First-principles data

When NbZr (P4/mmm, no. 123) is calculated with PBEsol, at 300 K with vibrations, the volume at 300 K with vibrations by PBEsol is 19.95 Å³ per atom.
We ran PBEsol, at 300 K with vibrations on CuPa2Si3 (P-6m2, no. 187) and found that its volume at 300 K with vibrations by PBEsol is 18.11 Å³ per atom.
When AlGe3Si6 (I-4m2, no. 119) is calculated with PBEsol, at 300 K with vibrations, the volume at 300 K with vibrations by PBEsol is 21.31 Å³ per atom.
We ran PBEsol, at 300 K with vibrations on OPTcTh (P4/nmm, no. 129) and found that its volume at 300 K with vibrations by PBEsol is 16.17 Å³ per atom.
We ran PBEsol, at 300 K with vibrations on ZrTa (P4/nmm) and found that its volume at 300 K with vibrations by PBEsol is 19.98 Å³ per atom.
We ran PBEsol, at 300 K with vibrations on AlSiSr (P-6m2, no. 187) and found that its volume at 300 K with vibrations by PBEsol is 24.45 Å³ per atom.
We ran PBEsol, at 300 K with vibrations on B2BaC6 (Fmm2, no. 42) and found that its volume at 300 K with vibrations by PBEsol is 13.36 Å³ per atom.
We ran PBEsol, at 300 K with vibrations on Mg3Rh4As (Im-3m) and found that its volume at 300 K with vibrations by PBEsol is 14.22 Å³ per atom.
When NdRe2Si2 (Imma, no. 74) is calculated with PBEsol, at 300 K with vibrations, the volume at 300 K with vibrations by PBEsol is 17.75 Å³ per atom.
When B4TaTi (Immm, no. 71) is calculated with PBEsol, at 300 K with vibrations, the volume at 300 K with vibrations by PBEsol is 8.79 Å³ per atom.
When BBiMgPd6 (P4_2/mmc, no. 131) is calculated with PBEsol, at 300 K with vibrations, the volume at 300 K with vibrations by PBEsol is 15.34 Å³ per atom.
We ran PBEsol, at 300 K with vibrations on AlGaSb2 (P-4m2, no. 115) and found that its volume at 300 K with vibrations by PBEsol is 29.04 Å³ per atom.
We ran PBEsol, at 300 K with vibrations on HoRu2Si2 (I4/mmm) and found that its volume at 300 K with vibrations by PBEsol is 16.25 Å³ per atom. Measurements on it find a volume of 16.37 Å³/atom (diffraction).
When RbLiS (P4/nmm) is calculated with PBEsol, at 300 K with vibrations, the volume at 300 K with vibrations by PBEsol is 23.53 Å³ per atom. Experiment gives it a volume of 23.67 Å³/atom (diffraction).
When half-Heusler CdLiP (F-43m, no. 216) is calculated with PBEsol, at 300 K with vibrations, the volume at 300 K with vibrations by PBEsol is 18.65 Å³ per atom.
When Y4PtGa12 (Im-3m) is calculated with PBEsol, at 300 K with vibrations, the volume at 300 K with vibrations by PBEsol is 18.38 Å³ per atom.